First-principles data

[GGA-PBEsol] HfZrSiO₆ (space group P3m1, trigonal): enthalpy of formation = -2.93 eV/atom
[LDA] intermetallic NbMo₃ (space group Cmmm, orthorhombic): mean atomic volume = 15.5 Å³ per atom
[PET-OMat-S+D3(BJ) (machine-learned potential)] pyrochlore Y₂Zr₂O₇, -2.4% (001) biaxial strain: energy relative to the unstrained structure = 16.50 meV per atom, direction-averaged in-plane stress σ_ip (positive for tension) = -8.701 GPa
[r²SCAN] intermetallic Ag₃Cu₃Sn₂ (space group Pmm2, orthorhombic), +0.75% (100) biaxial strain (remark: doubtful): energy relative to the unstrained structure = 0.439 meV per atom
[SCAN] cubic HfO₂ (remark: doubtful: it includes the strain energy of another functional's geometry): enthalpy of formation = -3.84 eV/atom [experimental value: HfO2 (phase not stated): formation enthalpy -1113.5 kJ/mol, or -3.8469 eV/atom (298 K)]
[LDA] HgCoO₂ (mercury cobalt oxide) (space group R3m, rhombohedral) (remark: not the ground state): density of states within about 0.2 eV of the Fermi energy = 0.685 states/eV per atom, avg. Fermi velocity v_F = 1.792 10⁵ m/s, spin polarization P close to the Fermi level = -12.11 %, largest single-site spin moment (m_max) = 0.328 μB
[PBE+U] BaCaTi₂O₆ (barium calcium titanium oxide) (space group Imm2, orthorhombic): calculated bandgap = 2.53 eV
[LDA] rutile GeO2 (space group P42/mnm), at 8 GPa: mean atomic volume = 8.9 Å³ per atom [experimental value: GeO2 (P42/mnm) at ambient pressure: volume 9.22 Å³/atom (diffraction)]
[HSE] In₅GaP₅Sb (space group P3m1, trigonal): calculated bandgap = 0.00 eV
[PBE+D3] Sn₂GeC (space group P-4m2, tetragonal): density of states within about 0.2 eV of the Fermi energy = 0.188 states/eV per atom, avg. Fermi velocity v_F = 3.733 10⁵ m/s
[r²SCAN] Y2Sc3Al2InN8 (space group Pmm2), +3.6% shear strain between [100] and [010]: direction-averaged hole mass m_h (harmonic mean) = 0.450 m₀, energy relative to the unstrained structure = 7.308 meV per atom, σ_shear = 5.558 GPa
[LDA] Ti₄Si₃Ge (space group P2/m, monoclinic): density of states within about 0.2 eV of the Fermi energy = 0.546 states/eV per atom
[GGA-PBEsol] intermetallic VFe₂Hf (space group Fm-3m, cubic): magnetic moment = 0.23 μB/atom
[GW (G₀W₀@PBEsol)] In₂AlPAs₂ (space group Cm, monoclinic), at 4 GPa: calculated bandgap = 1.42 eV
[PET-OMAD-S (machine-learned potential)] Hf₂TaNbN₄ (hafnium tantalum niobium nitride) (space group P2/m, monoclinic), at 8 GPa: mean atomic volume = 10.6 Å³ per atom
[MACE-MPA-0 (machine-learned potential)] Ru₄SnSi₃ (ruthenium tin silicide) (space group R3, rhombohedral) (remark: without LO-TO splitting): highest-frequency Γ mode without LO–TO splitting = 391 cm⁻¹
[GGA-PBEsol] Zn₂SnGeN₄ (space group Pc, monoclinic): isotropic aggregate V_S = 3.534 km/s, Debye temperature from elastic constants = 507.7 K
[MEAM (force field)] hcp Fe (space group P63/mmc), +0.5% biaxial strain in the (0001) plane: energy relative to the unstrained structure = 0.523 meV per atom, direction-averaged in-plane stress σ_ip (positive for tension) = 1.381 GPa
[mBJ] 2H-AlN: calculated direct band gap = 5.343 eV [experimental value: band gap 5.9 eV (wurtzite, 300 K)]
[GGA-PBEsol] La₂ScAlO₆ (lanthanum scandium aluminum oxide) (space group I4/m, tetragonal): CBM effective mass = 0.67 m₀
[GGA-PBEsol] GeSi₃O₈ (space group P-4m2, tetragonal): enthalpy of formation = -2.51 eV/atom
[EAM (force field)] intermetallic Co₆AgNi (space group P-6m2, hexagonal): mean atomic volume = 12.0 Å³ per atom
[PET-OMAD-S (machine-learned potential)] Hf₃Se₅Te, ultrathin sheet, uniaxial strain of +1.6% parallel to the shortest primitive vector, no Poisson relaxation: energy relative to the unstrained structure = 1.784 meV per atom, σ_2D (uniaxial, tensile positive) = 0.890 N/m
[MACE-MPA-0 (machine-learned potential)] CdHgZnSe3 (space group Imm2), -2.25% uniaxial strain along [100], other dimensions held: energy relative to the unstrained structure = 3.187 meV per atom, σ_uniaxial (tensile > 0) = -1.633 GPa
[GFN1-xTB (tight binding)] W₄Se₅S₃ (space group Cm, monoclinic), -3.6% biaxial (100) strain at constant perpendicular cell length: calculated direct band gap = 1.313 eV
[LDA] Ga₂SeS, ultrathin sheet (remark: doubtful): electron affinity χ = 4.01 eV
[GGA-PBEsol] Na₂PtI₆ (sodium platinum iodide) (space group Fm-3m, cubic): enthalpy of formation = -0.75 eV/atom
[GGA-PBE] Zr₂As₃PS₁₂ (space group Pm, monoclinic): mean atomic volume = 28.2 Å³ per atom
[PBE+D3(BJ)] WMo₂ReS₈ (tungsten molybdenum rhenium sulfide) (space group Imm2, orthorhombic), +1.6% (010) biaxial strain: a = 3.191 angstrom, lattice constant b = 23.94 angstrom, c lattice constant = 5.532 angstrom, crystallographic density D_x = 6.432 g/cm3, mean nearest-neighbour distance = 2.402 angstrom, min. Mo–1NN distance = 2.409 angstrom
[rev-vdW-DF2] Pb₂HfTiO₆ (lead hafnium titanium oxide) (space group R3m, rhombohedral): CBM effective mass = 1.21 m₀
[GFN1-xTB (tight binding)] zinc-blende GaP (space group F-43m, cubic) (remark: without LO-TO splitting): highest-frequency Γ mode without LO–TO splitting = 300 cm⁻¹ [experimental value: highest zone-centre phonon 364.2 cm⁻¹ (far-infrared ellipsometry)]
[GGA-PBE] InAl₃O₆ (indium aluminum oxide) (space group Cm, monoclinic): a = 12.40 angstrom, lattice constant b = 3.069 angstrom, c lattice constant = 5.863 angstrom, crystallographic density D_x = 4.451 g/cm3, mean nearest-neighbour distance = 1.833 angstrom, lattice angle β of the conventional cell = 102.8 degrees